Calculated properties

compound & symmetry & system & expt. & method & remark & result \\
\hline
ScPt5Si & P4/mmm & - & - & DFT (LDA) & - & cell volume per atom 15.2 Å³ per atom \\
Ti4IrAg & P4/mmm & - & - & DFT-r2SCAN & - & cell volume per atom 16.3 Å³ per atom \\
ordered Mg$_{0.25}$Zn$_{0.75}$S & No. 25 & - & - & DFT-PBEsol & - & lowest Γ-point phonon frequency excluding acoustic modes (imaginary reported as negative) 73.09 1/cm; average lattice thermal conductivity at 300 K 17.36 W/(m·K); isotopically pure lattice thermal conductivity κ$_{pure}$ at 300 K, averaged over x, y and z 18.06 W/(m·K) \\
ordered TlI$_{0.5}$Cl$_{0.5}$ & No. 38 & biaxial ε$_{∥}$ = -1%, (001) plane & - & DFT (LDA) & - & energy relative to the unstrained structure 1.069 meV atom⁻¹; avg. in-plane stress (+ = tension) -0.545 GPa \\
Sc$_{3}$As$_{2}$ & No. 166 & - & - & r2SCAN+rVV10 & - & formation enthalpy -1.02 eV/atom \\
Ti$_{3}$WTa$_{2}$ & No. 38 & - & - & DFT-r2SCAN & - & calculated bandgap energy 0.00 eV \\
Al$_{5}$Ti & No. 167 & - & - & r2SCAN+SOC & - & calculated bandgap energy 0.00 eV \\
B1 PbTe & - & - & volume 33.73 Å³/atom (diffraction) & WC & - & cell volume per atom 33.9 Å³ per atom \\
Cd$_{3}$CaF$_{8}$ & No. 221 & - & - & DFT-r2SCAN & - & formation enthalpy -2.93 eV/atom \\
Al$_{2}$InBN$_{4}$ & No. 111 & biaxial ε$_{∥}$ = +1%, (001) plane & - & DFT-r2SCAN & - & cell volume per atom 10.4 Å³ per atom \\
MoSnS2Te2 & C2 & - & - & PET-OMat-S (machine-learned potential) & - & cell volume per atom 38.4 Å³ per atom \\
TlSe-type In$_{0.5}$Ga$_{0.5}$Te & No. 140 & - & - & DFT-HSE06 & - & formation enthalpy -0.37 eV/atom \\
CaS$_{2}$ & No. 140 & - & - & DFT-PBEsol & without LO-TO splitting & highest-frequency Γ mode without LO–TO splitting 481 1/cm \\
PtRhWV & No. 47 & - & - & DFT-r2SCAN & without LO-TO splitting & highest-frequency Γ mode without LO–TO splitting 236 1/cm \\
RuLaSi & No. 129 & - & - & DFT-PBEsol & - & elastic constant C$_{33}$ 86.39 GPa; elastic constant C$_{44}$ 22.50 GPa; VRH Poisson's ratio 0.273; longitudinal sound speed in the polycrystalline material 4.373 km/s; shear sound speed (polycrystalline) 2.445 km/s; Debye temperature from elastic constants 294.9 K \\
AlSc$_{2}$LaN$_{4}$ & No. 160 & - & - & rev-vdW-DF2 & - & electronic density of states near the Fermi level (within about 0.2 eV) 0.056 states/eV per atom \\
CuAu-type In$_{0.5}$Ga$_{0.5}$P & - & 1/1 superlattice & - & PET-OMAD-S (machine-learned potential) & - & cell volume per atom 22.7 Å³ per atom \\
CaCu$_{2}$SiS$_{4}$ & No. 121 & - & - & DFT-PBEsol & - & static k value 10.7 \\
Pt$_{2}$IrNb$_{3}$ & No. 123 & - & - & DFT-PBEsol & - & lowest Γ-point phonon frequency excluding acoustic modes (imaginary reported as negative) 75.25 1/cm \\
NiPtIrTi & No. 47 & - & - & DFT-PBEsol & - & cell volume per atom 13.4 Å³ per atom \\
PdCr$_{2}$ & No. 129 & at 2 gigapascals & - & DFT-HSE06 & without LO-TO splitting & highest-frequency Γ mode without LO–TO splitting 425 1/cm \\
ordered Cd$_{0.25}$Zn$_{0.75}$Se$_{0.25}$Te$_{0.75}$ & No. 38 & (010) in-plane biaxial strain of +1%, no out-of-plane cell relaxation & - & DFT-r2SCAN & - & calculated bandgap energy 1.26 eV \\
ordered Sn$_{0.5}$Si$_{0.25}$Ge$_{0.25}$O$_{2}$ & No. 119 & - & - & DFT-PBEsol & - & calculated bandgap energy 1.65 eV \\
ZrTaC$_{2}$ & No. 174 & - & - & SOGGA & - & formation enthalpy 0.01 eV/atom \\
CdSnZn2Te4 & I-4 & - & - & DFT-HSE06 & - & lowest Γ-point phonon frequency excluding acoustic modes (imaginary reported as negative) 31.87 1/cm \\
AlPO$_{2}$S$_{2}$ & No. 1 & - & - & DD-RSH-CAM & - & calculated bandgap energy 6.01 eV \\
SnNiAuPd & No. 156 & at the lattice parameters of InAuNiSn & - & DFT-r2SCAN & - & ρ$_{0λ}$ within the basal plane 13.31 10⁻¹⁶ Ω m²; ρ$_{0λ}$ along c 15.75 10⁻¹⁶ Ω m² \\
AuTa & No. 63 & - & - & HSE12s & - & electronic density of states near the Fermi level (within about 0.2 eV) 0.605 states/eV per atom; mean Fermi speed 4.895 10⁵ m/s; isotropic shear modulus μ (Hill approximation) 50.54 GPa; Young's modulus E in the Hill approximation 139.6 GPa; VRH Poisson's ratio 0.381; longitudinal sound speed in the polycrystalline material 3.821 km/s \\
B35 FeGe & - & - & FeGe (B20, P213): saturation moment per atom 0.5 μB (bulk, field-saturated helimagnet) & HISS & - & net spin moment 1.39 μ_B/atom \\
MgCdTe2 & P-4m2 & - & - & DFT-PBEsol & - & calculated bandgap energy 1.42 eV \\
ordered Rb$_{0.5}$K$_{0.5}$TlIn$_{2}$Te$_{2}$ & No. 12 & - & - & SevenNet-l3i5 (machine-learned potential) & - & lowest Γ-point phonon frequency excluding acoustic modes (imaginary reported as negative) 16.95 1/cm \\
GaCsH$_{4}$ & No. 216 & - & - & DFT-HSE06 & - & cell volume per atom 21.1 Å³ per atom \\